Computed values

Measurements on PtAs2 (Pa-3) find a band gap of 0.5 eV. At the DFT-HSE06 level, PtAs2 (#205) shows a theoretical E_gap of 0.70 eV. Measurements on GdScS3 (Pnma) find a volume of 21.24 Å³/atom (diffraction). At the DFT-r2SCAN level, GdScS3 (#62) shows a cell volume per atom of 21.7 Å3/atom. According to revPBE, Sc3CrO6 (#148) has a formation enthalpy of -3.00 eV/atom. Experiment gives YOs2 (P63/mmc) a formation enthalpy of -74.4 kJ/mol (powder, direct synthesis calorimetry at 1473 K). At the DFT-PBE level, C14 YOs2 (#194) shows a formation enthalpy of -0.30 eV/atom. Experiment gives YbAgGe (P-62m) a C11 of 61.8 GPa (hexagonal, single crystal, 4.2 K, zero field, ultrasonic phase comparison). According to vdW-DF2, YbAgGe (#189) has a G_iso of 13.9 GPa, an E (polycrystalline average) of 37.9 GPa, a polycrystalline Poisson's ratio ν of 0.359, a second-order elastic constant C11 of 61.3 GPa, a second-order elastic constant C12 of 27.0 GPa and a second-order elastic constant C13 of 46.7 GPa. At the RPBE level, monoclinic MoO2 shows a net magnetic moment μ of 0.00 Bohr magnetons per atom. In the lab, CsSbSe2 (P21/c) shows a volume of 35.65 Å³/atom (diffraction). At the r2SCAN+rVV10 level, CsSbSe2 (#14) shows a cell volume per atom of 35.2 Å3/atom. In experiments on HgGa2S4 (I-4), a = 5.507, c = 10.23 Å (tetragonal). According to MS2, defect chalcopyrite HgGa2S4 (#82) has a lattice constant a of 5.586 angstrom and a c lattice constant of 10.262 angstrom. When GdFeO3 (Pnma) is measured, the saturation moment per atom is 0.0098 μB (orthoferrite, in a saturating field, weak ferromagnetic moment of canted antiferromagnet). At the r2SCANh level, GdFeO3 (#62) (remark: in its own antiferromagnetic order) shows a net magnetic moment μ of 0.00 Bohr magnetons per atom. Measurements on CuZn (Pm-3m) find a volume of 12.77 Å³/atom (diffraction). At the revPBE+D3 level, B2 CuZn shows a cell volume per atom of 12.0 Å3/atom. When Cs2AgSbCl6 (Fm-3m) is measured, a = 10.713 Å (powder X-ray diffraction). At the PBE+D3 level, Cs2AgSbCl6 double perovskite shows a lattice constant a of 10.692 angstrom. In the lab, Mo2N (I41/amd) shows a = 4.21, c = 8.06 Å (tetragonal). According to optB86b-vdW, Mo2N (I41/amd) has a lattice constant a of 4.242 angstrom and a c lattice constant of 7.973 angstrom. At the AM05 level, RbC8 (#70) shows a cell volume per atom of 13.3 Å3/atom. As measured, Li2ZrO3 (C2/c) has a smallest direct gap of 5.5 eV (powder, UV-vis diffuse reflectance). At the B3LYP level, monoclinic Li2ZrO3 (#15) shows a theoretical E_gap of 5.92 eV. Experimentally, SnS (Pnma) has a static permittivity of 32 (orthorhombic, distorted NaCl). According to DFT-r2SCAN, alpha-SnS (#62) has an ε(0) of 23.1. Experiment gives TiO2 (P42/mnm) a refractive index of 2.71 (rutile, pigment) and a size of the birefringence of 0.279 (rutile, single crystal, at 650 nm). At the r2SCAN with independent particles and HSE06's gap, at 589 nm level, rutile (TiO2) (r2SCAN-optimized structure) shows a RI of 2.57 and a birefringence δ of 0.202. According to vdW-DF-cx, C15 HfV2 has a spin moment per V atom of 0.00 Bohr magnetons. Measurements on DyAs (Fm-3m) find a volume of 24.14 Å³/atom (diffraction). At the r2SCAN0 level, DyAs (#225) shows a cell volume per atom of 24.4 Å3/atom. Experimentally, LiCaAlF6 (P-31c) has a volume of 11.57 Å³/atom (diffraction). According to HSE06+D3, LiCaAlF6 (#163) has a cell volume per atom of 11.4 Å3/atom. In experiments on Li2SiO3 (Cmc21), the volume is 9.84 Å³/atom (diffraction). At the revPBE level, Li2SiO3 (#36) shows a cell volume per atom of 10.5 Å3/atom. When BaTiO3 (Pm-3m) is measured, the band gap is 3.41 eV (thermal gap from high-temperature equilibrium conductivity (above 600 C), conductivity minimum vs PO2). At the HSE06+D3 level, cubic BaTiO3 shows a theoretical E_gap of 3.33 eV. Experiment gives EuIrGe3 (I4mm) a bulk modulus of 100 GPa (powder, 295 K, synchrotron XRD to 38 GPa in neon). According to revPBE+D3, EuIrGe3 (#107) has a compression modulus of 104 GPa. When AlSb (F-43m) is measured, the zone-centre LO phonon is 42.1 meV (single crystal, 300 K, p-type, infrared reflectivity). At the DFT-HSE06 level, cubic AlSb shows a highest vibrational frequency at Γ including longitudinal-transverse optical splitting of 339 cm-1 and a LO phonon frequency at Γ of 339 cm-1. Experimentally, RbI (Fm-3m) has a highest zone-centre phonon of 76 cm⁻¹ (film, far-infrared transmission). At the PBE+D3 level, rocksalt RbI (remark: without LO-TO splitting) shows a highest phonon wavenumber at q = 0 (without LO–TO splitting) of 76 cm-1.